First-principles data

According to LAK, Sr3SnGe2F18 (R32) (remark: doubtful: it includes the strain energy of another functional's geometry) has a ΔEf of -3.40 eV per atom.
Experimentally, LaFeO3 (Pnma) has a formation enthalpy of -1374 kJ/mol (298 K). According to PBEsol, rhombohedral lanthanum ferrite (R-3c) (remark: doubtful) has a ΔEf of -2.51 eV per atom.